Task: estimate the r²SCAN+rVV10 result for Bi1 Si1 Te3 in P2_1/m, monoclinic.
Answer: average nearest-neighbor distance at the 6-coordinate Si site 2.941 Å

Task: estimate the DFT-r2SCAN result for Cl6 Mn2 Pb1 in P-31m, trigonal (uniaxial [0001] strain of -2%).
Answer: magnetic moment per atom 1.11 Bohr magnetons per atom

As measured, unstrained CuAlO2 (delafossite 3R, R-3m) has a hole mass of 0.6 m_e (single crystal, in the basal plane, 300 K, ARPES).
Q: What does DFT-HSE06 give for 2H-CuAlO2 in P63/mmc (+0.5% biaxial strain in the (10-10) plane) (remark: doubtful)?
A: The m_h* (harmonic average over directions) is 3.277 mₑ.

Q: What does PBEsol+SOC give for Fe1 Ni6 Pd1 in P4/mmm, tetragonal?
A: The DOS within ~0.2 eV of E_F is 1.242 states/eV per atom, the maximum spin magnetic moment on a single atom is 2.796 μB and the maximum absolute local orbital moment is 0.049 μB.